Simulation summary

LDA gives ordered GeS<sub>0.5</sub>Se<sub>0.5</sub> (Pmn2<sub>1</sub>) (remark: without LO-TO splitting) a highest zone-center phonon of 292 cm⁻¹.

GFN1-xTB (tight binding) predicts that cubic InN (remark: without LO-TO splitting) has a highest zone-center phonon of 425 cm⁻¹. Experiment gives InN (F-43m) a highest zone-centre phonon of 457 cm⁻¹ (film, Raman scattering).

PET-OMat-S (machine-learned potential) gives a two-dimensional structure of Se1 Sn1 (remark: without LO-TO splitting) a highest zone-center phonon of 194 cm⁻¹.

r2SCAN predicts that Cu1 Rb5 Se3 (P-62m) (+1% biaxial strain in the (11-20) plane) (remark: without LO-TO splitting) has a highest zone-center phonon of 176 cm⁻¹.